First-principles data

Within vdW-DF-cx, Ga3N2P in No. 119 is found to have a theoretical band-gap energy of 0.00 eV.

Within OFR2, CaLaRh2 in P4/mmm is found to have a theoretical band-gap energy of 0.00 eV.

Within HISS, Cd2Ge2As3P in C2 is found to have a theoretical band-gap energy of 1.23 eV.

Within DFT-HSE06, Rb2TiBrCl5 in I4mm is found to have a theoretical band-gap energy of 3.07 eV.

Within DFT-PBEsol, BaSrSnTe3 in No. 12 is found to have a theoretical band-gap energy of 1.32 eV.

SrPt2Zn3 in No. 191 ([11-20]–[1-100] shear strain: +2.25%) was studied in DFT-HSE06, where its theoretical band-gap energy equals 0.00 eV.

Within DFT-r2SCAN, Bi2O2Se in No. 139 ((100) biaxial strain, ε = +2%) is found to have a theoretical band-gap energy of 0.64 eV.

NaPH2 in No. 44 was studied in DFT-HSE06, where its theoretical band-gap energy equals 2.81 eV.

ordered Cs1.5Rb0.5Te in No. 115 (at a pressure of 0.5 GPa) was studied in DFT-HSE06, where its theoretical band-gap energy equals 2.57 eV.

As measured, GaP (P63mc) has a band gap of 2.19 eV (nanostructure, film, 10 K, photoluminescence excitation). 2H-GaP ((11-20) biaxial strain, ε = +0.5%) was studied in DFT-HSE06, where its theoretical band-gap energy equals 2.17 eV.

In the lab, unstrained Mn (β, P4132) shows a band gap of 0 eV (metallic, no gap). Within DFT-HSE06, Mn in No. 166 ((0001) biaxial strain, ε = -2%) is found to have a theoretical band-gap energy of 0.00 eV.

Within DFT-HSE06, Rb2AuH5 in No. 107 ((001) in-plane biaxial strain of +3.6%, no out-of-plane cell relaxation) is found to have a theoretical band-gap energy of 2.63 eV.

Within HISS, SrSbBiO6 in No. 149 is found to have a theoretical band-gap energy of 4.08 eV.

Within DFT-HSE06, In5Ga2Sb7 in No. 119 is found to have a theoretical band-gap energy of 0.25 eV.

Within DD-RSH-CAM, Sr3SSe2 in No. 71 is found to have a theoretical band-gap energy of 3.88 eV.

In the lab, MgO (Fm-3m) shows a band gap of 7.8 eV (direct). Within HSEsol, MgO in R3m is found to have a theoretical band-gap energy of 5.22 eV.

Within DFT-PBEsol, AgCuSc2Se4 in No. 121 is found to have a theoretical band-gap energy of 1.27 eV.

Experimentally, GaS (3-layer polytype, R-3m) has a band gap of 2.55 eV (film, room-temperature photoluminescence). GaS in No. 166 was studied in revPBE0, where its theoretical band-gap energy equals 3.12 eV.

Within DFT-PBEsol, ordered Mg0.2Cd0.2Zn0.6O in No. 160 is found to have a theoretical band-gap energy of 0.50 eV.

Within HISS+SOC, HfReS2Te2 in P3m1 is found to have a theoretical band-gap energy of 0.00 eV.

θ-MnN in No. 139 ((001) biaxial strain, ε = +1.6%) was studied in SCAN, where its theoretical band-gap energy equals 0.00 eV.

CaS2 in No. 15 was studied in DFT-HSE06, where its theoretical band-gap energy equals 2.28 eV.

Within GW (G₀W₀@r2SCAN), K2CaCd2Te4 in No. 12 is found to have a theoretical band-gap energy of 2.55 eV.

As measured, unstrained KZn2BO3Cl2 (R32) has an optical gap of 6.42 eV (UV absorption edge). KZn2BO3Cl2 in No. 155 ((0001) in-plane biaxial strain of +1.5%, no out-of-plane cell relaxation) was studied in PBE0, where its theoretical band-gap energy equals 6.26 eV.